First-principles data

formula & symmetry & system & functional & atomic volume [Å³ per atom] & experiment \\
\hline
NaBeAs & P63/mmc & - & DFT-LDA & 17.8 & volume = 18.85 Å³/atom (diffraction) \\
GeSb2Se4 & I-4m2 & - & GGA-PBEsol & 25.3 & - \\
hexagonal BN & - & -0.75% biaxial strain parallel to (0001) & r2SCAN+rVV10 & 8.7 & unstrained BN (P63/mmc): volume = 9.04 Å³/atom (diffraction) \\
ordered Ni2Ge0.75Si0.25 & Imm2 & P = 3 GPa & MACE-MPA-0 (machine-learned potential) & 11.5 & - \\
CuGaO2 & R3m & - & GGA-PBEsol & 11.8 & CuGaO2 (R-3m): volume = 11.32 Å³/atom (diffraction) \\
BrFeNiP & P3m1 & - & MACE-MPA-0 (machine-learned potential) & 15.7 & - \\
2H-CuInO2 & P63/mmc & +0.8% biaxial strain in the (11-20) plane & PET-MAD-S 1.6 (machine-learned potential) & 13.7 & unstrained CuInO2 (R-3m): volume = 13.60 Å³/atom (diffraction) \\
AlIn6N7 & I-4m2 & - & DFT-LDA & 14.3 & - \\
Pd2GeSi & P21 & - & PET-OMat-S (machine-learned potential) & 15.8 & - \\
AlGaO3 & Cm & +1% uniaxial strain parallel to [001] & GGA-PBEsol & 10.0 & - \\
AlBiO2Te & I4mm & - & r²SCAN & 18.7 & - \\
beta-LiAl & Fd-3m & - & GGA-PBE & 16.0 & - \\
ordered In0.2Ga0.4Al0.4P & R3m & +3% biaxial strain parallel to (11-20) & GGA-PBEsol & 22.2 & - \\
Al3CuNb2Ru4 & Amm2 & -0.8% biaxial strain parallel to (010) & DFT-LDA & 13.8 & - \\
ordered InGa0.5Al1.5PN2 & P1 & +2.4% biaxial strain parallel to (001) & GGA-PBE & 15.6 & - \\
GeLa2MoN4 & P-6m2 & - & LAK & 15.2 & - \\
antiperovskite Ca3SnO & Pm-3m & - & GGA-PBEsol & 21.9 & volume = 22.59 Å³/atom (diffraction) \\
Al5InP6 & P31m & - & PBE+D3(BJ) & 21.0 & - \\
LaO2SeTi & P4/mmm & - & r²SCAN & 16.3 & - \\
FeB-type HfSi & - & - & GGA-PBEsol & 16.8 & volume = 16.97 Å³/atom (diffraction) \\
Ni2Cu3Al & Pm & - & GGA-PBE & 12.0 & - \\
Sr2HfNbO6 & P4/mmm & +0.75% uniaxial strain along [001] & PET-OMat-S (machine-learned potential) & 14.0 & - \\
P2Ru3Ta3 & Pm & - & DFT-LDA & 14.7 & - \\
Co5Pd3 & Pm & - & GGA-PBEsol & 12.1 & - \\
Mo3S2Te6V & Pmm2 & -3% biaxial strain parallel to (010) & DFT-LDA & 22.0 & - \\
Cu3Te3Y & R-3 & - & GGA-PBEsol & 22.8 & - \\
HfO4V & Pc & -1% biaxial strain parallel to (001) & GGA-PBEsol & 10.3 & - \\
ordered Cu2Sn0.5Si0.5O4 & F-43m & - & SevenNet-l3i5 (machine-learned potential) & 10.7 & - \\
ordered KI0.75Cl0.25 & Pm-3m & - & GGA-PBE & 43.0 & - \\
CoNiIn2 & P4/mmm & +2% biaxial strain in the (100) plane & DFT-LDA & 14.5 & - \\
Zr2CN & R-3m & +3% biaxial strain in the (0001) plane & PET-OMat-S (machine-learned potential) & 13.1 & - \\
Cl4Hf & P2/c & - & SevenNet-0+D3(BJ) (machine-learned potential) & 26.6 & volume = 27.35 Å³/atom (diffraction) \\